At the HSE06 level, Cs2InAs [Amm2] shows a formation energy of -0.37 eV per atom.

According to HSE06, cubic Na2LiMoF6 [Fm-3m, No. 225] has a density of 3.403 g/cm³, a mean distance to the nearest neighbour of 2.151 Å, a lattice constant a of 8.005 Å and a mean distance from the Na site to its 12 nearest neighbours of 2.830 Å.

According to HLE17, Na2BeGeSe4 [I-4] has a mean electron effective mass of 2.33 electron masses.

At the PBEsol level, trigonal RbCdSbCl6 [P312, No. 149] shows a static dielectric constant of 10.8.

At the PBEsol level, LiFeF6 [R-3] (+5.4% shear strain between [0001] and [11-20]) (remark: without LO-TO splitting) shows a highest zone-center phonon frequency of 664 cm⁻¹.

According to DD-r2SCANH, Al2CO [R-3m] has a computed band gap of 2.24 eV.

According to PBEsol, AgGaTe2 [P1] has a computed band gap of 0.39 eV. In the lab, AgGaTe2 (chalcopyrite, I-42d) shows a band gap of 1.32 eV (300 K).

According to r2SCAN, tetragonal HgGa2SnAs4 [I-42m, No. 121] has a formation energy of -0.23 eV per atom.

According to HSE06, cubic CoCuAl2 [Fm-3m, No. 225] has a volume of 12.1 Å³ per atom.

According to PBEsol, rhombohedral In3Al2P2As3 [R3m, No. 160] has a lowest optical phonon at the zone centre (negative if imaginary) of 34.63 cm⁻¹.

According to mBEEF, GaAl3N3P [Amm2] (-1% uniaxial strain along [010]) has an energy relative to the unstrained cell of 1.016 meV/atom and a uniaxial stress, positive in tension of -2.399 GPa.

At the LDA level, cubic LiZrRhSn [F-43m, No. 216] (-1.5% (001) biaxial strain) shows an energy relative to the unstrained cell of 4.799 meV/atom and a mean in-plane stress, positive in tension of -3.205 GPa.

According to PBEsol, chalcopyrite MgGeP2 (+2% (100) biaxial strain, out-of-plane dimension fixed) has an energy relative to the unstrained cell of 7.845 meV/atom and a mean in-plane stress, positive in tension of 2.750 GPa.

According to HSE06+D3(BJ), VPt2S6 [C2/m] has a formation energy of -0.66 eV per atom.

According to PET-OMat-S (machine-learned potential), hexagonal Hf3ZnAl3Si2 [P-62m, No. 189] has a shear modulus (Hill average) of 57.21 GPa, a Young's modulus (Hill average) of 149.1 GPa, an elastic constant C11 of 193.1 GPa, an elastic constant C12 of 101.2 GPa, an elastic constant C13 of 87.19 GPa and an elastic constant C33 of 196.8 GPa.

According to LDA, BiSbS3 [Pmn21] (on the lattice of BiSbSe3) has a computed smallest direct gap of 1.083 eV.

At the r2SCAN level, hexagonal Au3Pd [P6_3/mmc, No. 194] (keeping the Au3Cu lattice) shows a resistivity at 300 K of 2.6 μΩ cm.

At the PBEsol+DMFT level, MoVS3Te [P3m1] shows a largest lasting moment of a d shell in the paramagnet of 0.725 μB, a largest instantaneous moment of a d shell of 1.952 μB and a mass enhancement of the quasiparticles of 1.672.

According to PBEsol, hexagonal La2PtCuGe2 [P-6m2, No. 187] has an elastic constant C33 of 102.2 GPa, an elastic constant C44 of 39.71 GPa, a Drude plasma energy (mean over directions) of 2.943 eV, a Drude plasma energy (in the basal plane) of 3.498 eV, a Drude plasma energy (along c) of 1.235 eV and a resistivity times mean free path, ρλ (mean over directions) of 20.53 10⁻¹⁶ Ω m².

According to HSE06, trigonal GaAlBAs3 [P3m1, No. 156] (under 10 GPa) has a computed smallest direct gap of 1.384 eV.

At the HSE06 level, SrSn3Te3Se [Amm2] shows a computed band gap of 0.47 eV.

According to HSE06, monoclinic Ag2Ga2SeSTe2 [C2, No. 5] (+1% (001) biaxial strain) has a lattice constant a of 12.94 Å, a lattice constant b of 6.362 Å, a lattice constant c of 5.971 Å, a density of 5.499 g/cm³, a mean distance to the nearest neighbour of 2.489 Å and a shortest distance from Se to its first shell of neighbours of 2.445 Å.

At the r2SCAN+D3(BJ)-ATM level, tetragonal NaN3 [I4/mcm, No. 140] (remark: without LO-TO splitting) shows a highest zone-center phonon frequency of 2131 cm⁻¹.

At the SevenNet-l3i5 (machine-learned potential) level, Sc4PdHg [P4/mmm] shows a formation energy of -0.45 eV per atom.

At the r2SCAN level, orthorhombic BAl3P2As2 [Pmm2, No. 25] (remark: without LO-TO splitting) shows a highest zone-center phonon frequency of 609 cm⁻¹.

According to PBEsol, cubic MgCaScIn [F-43m, No. 216] has a formation energy of -0.28 eV per atom.

According to PET-OMat-S (machine-learned potential), cubic MgZrPdGa [F-43m, No. 216] has a shear modulus (Hill average) of 37.51 GPa, a Young's modulus (Hill average) of 100.1 GPa, an elastic constant C11 of 128.3 GPa, an elastic constant C12 of 87.50 GPa, an elastic constant C44 of 56.30 GPa and a Poisson's ratio (Hill average) of 0.335.

At the GAM level, trigonal BaGe2 [P-3m1, No. 164] shows a lowest optical phonon at the zone centre (negative if imaginary) of 83.21 cm⁻¹.

At the PBEsol level, orthorhombic Ba2MgP2 [Cmc2_1, No. 36] (remark: doubtful) shows a static dielectric constant of 17.4.

At the PBEsol level, orthorhombic La2InGa3Al4 [Amm2, No. 38] shows a density of states within about 0.2 eV of the Fermi level of 0.517 states/eV per atom.

At the PBEsol level, monoclinic BaSrZn4O6 [C2/m, No. 12] shows a volume of 12.7 Å³ per atom.

According to MACE-MPA-0 (machine-learned potential), cubic In2Si2O7 [Fd-3m, No. 227] has a volume of 9.9 Å³ per atom. In experiments on In2Si2O7 (C2/m), the volume is 11.89 Å³/atom (300 K, diffraction).